formula	symmetry	theory	result	lab value
Y3Al4	Cmcm	r2SCAN meta-GGA	reflectance at 450 nm 45 %; reflectance at 550 nm 49 %; reflectance at 633 nm 49 %; reflectance at 650 nm 49 %	-
CoPt	Cm	r2SCAN meta-GGA	ΔEf -0.09 eV per atom	CoPt (P4/mmm): formation enthalpy = -25 kJ/mol, or -0.13 eV/atom (thermochemical compilation)
Cu3ZrSe4	Amm2	r2SCAN meta-GGA	interband ε2 at 0.5 eV 18; interband ε2 at 0.75 eV 6.0; interband ε2 at 1 eV 4.4; interband ε2 at 1.25 eV 3.5; interband ε2 at 1.5 eV 3.3; interband ε2 at 2 eV 12	-
orthorhombic CoNi2S4	No. 74	r2SCAN meta-GGA	CIELAB lightness 77; CIE a* -1; b* (CIELAB color) 3; C* (CIELAB color) 3	-
tetragonal Sc3Si	No. 86	r2SCAN meta-GGA	Sc 3d projected DOS at the Fermi level (states/eV per Sc atom) 1.05; Si 3p projected DOS at the Fermi level (states/eV per Si atom) 0.14	-
monoclinic Rh3Ca2P2	No. 12	r2SCAN meta-GGA	Ca 3d projected DOS at the Fermi level (states/eV per Ca atom) 0.25; Rh 4d projected DOS at the Fermi level (states/eV per Rh atom) 0.69; P 3p projected DOS at the Fermi level (states/eV per P atom) 0.40	-
trigonal SrSnS2O8	No. 147	r2SCAN meta-GGA	occupation n_5s per Sn atom 1.9; occupied Sn 5s band center relative to the valence band maximum -3.24 eV; occupation n_5p per Sn atom 0.8; occupied Sn 5p band center relative to the valence band maximum -5.52 eV; occupation n_3p per S atom 1.2; occupied S 3p band center relative to the valence band maximum -6.69 eV	-
tetragonal PdTiZr2	No. 123	r2SCAN meta-GGA	width of the hyperbolic region 0.00 eV; mean imaginary part of the interband dielectric function from 800 to 2500 nm 48	-
monoclinic IrSm3O7	No. 6	r2SCAN meta-GGA	separation of the two highest valence bands in the VBM spin channel 0.35 eV	-
LuAlO3	I4/mcm	r2SCAN meta-GGA	energy separation between the two highest valence bands 0.00 eV	-
hexagonal Y5Ge3O	No. 193	r2SCAN meta-GGA	O NQCC (absolute value) 0.592 MHz; highest nuclear quadrupole resonance frequency of oxygen 0.178 MHz	-
tetragonal AgCuBaSb2	No. 129	r²SCAN+rVV10	CIELAB lightness 68; CIE a* 1; b* (CIELAB color) -7; C* (CIELAB color) 7	-
Pd3PtAu12	P4/mmm	r2SCAN meta-GGA	mean imaginary part of the interband dielectric function from 800 to 2500 nm 13	-
Mg4MnO5	C2/m	r²SCAN with spin–orbit coupling	magnetic anisotropy constant K 0.037 MJ/m³; magnetocrystalline anisotropy (MCA) 0.022 meV per magnetic atom	-
monoclinic Zn2PbRb2Se4	No. 12	r²SCAN+rVV10	occupied Zn 3d band center relative to the valence band maximum -6.95 eV; occupation n_4p per Se atom 5.1; occupied Se 4p band center relative to the valence band maximum -2.30 eV	-
triclinic ReNaH2Cl8	No. 2	r²SCAN+rVV10	elastic constant C24 2.2 GPa; elastic constant C25 0.1 GPa; elastic constant C26 2.5 GPa; elastic constant C34 -1.3 GPa; elastic constant C35 -1.6 GPa; elastic constant C36 0.5 GPa	-